| Formula | Space group | System | Functional | Remark | Result | experiment |
|---|---|---|---|---|---|---|
| Ag-Ni-Co compound AgNi2Co3 | P4/mmm | - | r2SCAN+rVV10 | - | volume per atom 11.7 Å³ per atom | - |
| Mg3Ge2CN6 | C2/m | - | TPSS | doubtful: it includes the strain energy of another functional's geometry | formation energy referenced to the R-3m phases of MgCN2 and MgGeN2 333.9 meV/atom | - |
| scandium lanthanum silicide Sc2LaSi6 | P6/mmm | - | PET-OMat-S (machine-learned potential) | - | volume per atom 18.7 Å³ per atom | - |
| YLu3Ni4Sb4 | P-43m | - | PBEsol | doubtful: the gap is so narrow that the bands may be inverted | hole conductivity effective mass (directional harmonic mean) 0.243 m_e | - |
| barium lanthanum copper germanide BaLaCu2Ge2 | P-3m1 | - | PBEsol | - | ρ(300 K) 41.2 μΩ cm | - |
| Ga2Al4P3Sb3 | P3m1 | - | LDA | doubtful: it includes the strain energy of another functional's geometry | enthalpy of formation -0.24 eV/atom | - |
| ordered In0.5Ga0.5S0.25Se0.75 | Pm | under biaxial strain of -2% in the (001) plane | LDA | - | volume per atom 24.5 Å³ per atom | - |
| La-Y-Cd-Zn compound LaYCdZn | P4mm | - | PBEsol | - | K0 57 GPa | - |
| SnSi2Ge3 | I-4m2 | uniaxial [001] strain of +1% | PBEsol on HSE06 bands with spin–orbit coupling | - | isotropically averaged electron mobility μe at 300 K 461.8 cm²/Vs; electron mobility along the stress direction at 300 K 87.69 cm²/Vs; electron mobility μe at 300 K averaged over directions normal to the stress axis 648.8 cm²/Vs; isotropically averaged hole mobility (T = 300 K) 5084 cm²/Vs; hole mobility parallel to the applied stress at 300 K 4426 cm²/Vs; 300 K mobility of holes averaged over directions perpendicular to the stress 5413 cm²/Vs | - |
| cesium yttrium cadmium chloride CsYCdCl6 | P312 | keeping the CsYCdBr6 lattice | HSE06 | - | calculated minimum direct band gap 5.213 eV | - |
| Mn-Fe-Co compound MnFe2Co3 | P4/mmm | under biaxial strain of -1.2% in the (110) plane | HSE06 | - | net magnetization 2.37 μ_B/atom | - |
| zinc chromium fluoride ZnCrF6 | R-3 | uniaxial [0001] strain of -2.4% | MACE-MPA-0 (machine-learned potential) | - | strain energy Es 1.506 meV/atom; axial stress under uniaxial loading (tensile positive) -1.532 GPa | - |
| Hf2NiAu | P4mm | on the lattice of Ti2NiAu | r2SCAN | - | average DOS within approximately ±0.2 eV of the Fermi level 0.490 states/eV per atom; Fermi velocity averaged over the Fermi surface 4.667 10⁵ m/s; ħω_p (directional average) 4.618 eV; intraband plasma frequency ωp (E ∥ ab) 4.705 eV; intraband plasma frequency ωp (E ∥ c) 4.437 eV; ρ0λ averaged over transport directions 12.24 10⁻¹⁶ Ω m² | - |
| Al3PAs2 | I-4m2 | - | LDA | - | enthalpy of formation -0.51 eV/atom | - |
| Y2ZnNi3 | R-3m | - | rVV10 | - | volume per atom 16.6 Å³ per atom | - |
| Li2AlBS4 | I-4 | - | PBEsol | - | enthalpy of formation -1.05 eV/atom | - |
| Sr-Ag-Cu compound Sr2AgCu | R3m | - | PBEsol | - | K0 24 GPa | - |
| ordered Cd0.5Zn0.5SnO3 | R3 | - | MACE-MPA-0 (machine-learned potential) | - | polycrystalline shear modulus in the Voigt-Reuss-Hill approximation 35.54 GPa; polycrystalline Young's modulus (Hill) 97.65 GPa; second-order elastic constant C11 248.1 GPa; second-order elastic constant C12 124.5 GPa; second-order elastic constant C13 74.85 GPa; second-order elastic constant C33 162.0 GPa | - |
| Cu2HgSnS2Te2 | C2 | - | PBEsol | - | calculated bandgap energy 0.00 eV | - |
| RbBaCO3F | P-6m2 | - | PBEsol | doubtful: the cell is unstable against strain in DFT | K0 41 GPa | - |
| Mo-Au compound MoAu5 | Cmmm | - | PBEsol | not the ground state | polycrystalline longitudinal sound velocity 3.532 km s⁻¹; shear sound speed (polycrystalline) 1.412 km s⁻¹; Debye temperature from elastic constants 185.7 K | - |
| Nb-W-Zn compound Nb6WZn | I4/mmm | - | r2SCAN | - | volume per atom 17.3 Å³ per atom | - |
| Li-Tl compound Li3Tl | Fm-3m | at 3 GPa | r2SCAN | - | a-axis length 6.427 Å; mass density 5.635 g/cm3; avg. NN distance rNN 2.783 Å | Li3Tl (Fm-3m) at ambient pressure: a = 6.671 Å (diffraction) |
| Au-Ni-Sn compound Au2NiSn | P4/mmm | - | PBEsol | - | ρ0λ averaged over transport directions 9.260 10⁻¹⁶ Ω m²; basal-plane ρλ 9.428 10⁻¹⁶ Ω m²; (ρλ)_c 8.939 10⁻¹⁶ Ω m²; ν (Hill average) 0.421; polycrystalline longitudinal sound velocity 3.553 km s⁻¹; shear sound speed (polycrystalline) 1.311 km s⁻¹ | - |
| copper iridium silicide Cu3Ir4Si2 | P-3m1 | - | PBEsol | without LO-TO splitting | highest phonon wavenumber at q = 0 (without LO–TO splitting) 326 1/cm | - |
| K3LuBrCl5 | P1 | - | PBEsol | - | lowest optical phonon frequency at Γ (imaginary shown as negative) 37.26 1/cm; mean electronic dielectric constant ε∞ 2.595; orientationally averaged refractive index in the long-wavelength limit 1.611 | - |
| TiSi4C5 | Imm2 | - | PBEsol | - | enthalpy of formation -0.17 eV/atom | - |
| InB4P4Sb | I-4 | - | MS0 | - | enthalpy of formation -0.13 eV/atom | - |
| CdTi5 | P-6m2 | at 10 GPa | PBEsol | without LO-TO splitting | highest phonon wavenumber at q = 0 (without LO–TO splitting) 286 1/cm | - |
| WC-type NbN | P-6m2 | -2% uniaxial strain along [11-20] | PBEsol+DMFT | - | largest screened d-shell local moment in the paramagnetic phase 0.063 Bohr magnetons; largest instantaneous d-shell moment m_inst 1.568 Bohr magnetons | - |
| Cd4Hg2S4TeSe | P1 | - | Stillinger-Weber (force field) | - | polycrystalline shear modulus in the Voigt-Reuss-Hill approximation 29.56 GPa; polycrystalline Young's modulus (Hill) 75.75 GPa; ω_max(Γ) of the simulation cell 362.7 1/cm; formation energy referenced to the Cm phases of Cd2HgS2Te and Cd2HgS2Se 3.262 meV/atom; ν (Hill average) 0.281; polycrystalline longitudinal sound velocity 3.981 km s⁻¹ | - |
| ordered Rb2Te0.5Se0.5S2 | Cm | - | optB88-vdW | - | conduction-band effective mass 0.61 m_e | - |